Sc(HCO2)3 (R-3c): theory against experiment

Volume
- calculated, r2SCAN+rVV10: 10.75 Å³/atom
- lab: 11.48 Å³/atom (293 K, diffraction)